{"compound": "wurtzite CdSe", "method": "DFT (r2SCAN)", "formation energy [eV per atom]": -0.75, "measured": "formation enthalpy = -136.4 kJ/mol"}
{"compound": "MgHgS2", "space_group": "P-4m2", "system": "lattice fixed to that of CdHgS2", "method": "HSEsol", "calculated band gap [eV]": 1.90}
{"compound": "NaHF2", "space_group": "I4/mcm", "method": "DFT (PBEsol)", "elastic constant C33 [GPa]": 66.46, "elastic constant C44 [GPa]": 11.12, "Poisson's ratio (Hill average)": 0.275, "longitudinal speed of sound in a polycrystal [km/s]": 5.045, "transverse speed of sound in a polycrystal [km/s]": 2.809, "elastic Debye temperature [K]": 433.7}
{"compound": "half-Heusler LuNiSb", "space_group": "F-43m", "method": "PET-OMat-S (machine-learned potential)", "formation energy [eV per atom]": -0.88}
{"compound": "Bi2O2Se", "space_group": "I4/mmm", "method": "PBE+D4", "electron effective mass [electron masses]": 0.16, "measured": "electron mass = 0.14 m_e (body-centred tetragonal, single crystal, in the basal plane, 10 K, ARPES)"}
{"compound": "TlYS2", "space_group": "R-3m", "method": "GLLB-SC", "electron effective mass [electron masses]": 0.97}
{"compound": "zincblende AlSb", "system": "-1.5% (110) biaxial strain", "method": "DFT (PBE)", "energy relative to the unstrained cell [meV/atom]": 4.509, "mean in-plane stress, positive in tension [GPa]": -1.593}
{"compound": "L12 TiPd3", "system": "uniaxial [001] strain of +0.8%", "method": "DFT (LDA)", "calculated band gap [eV]": 0.00}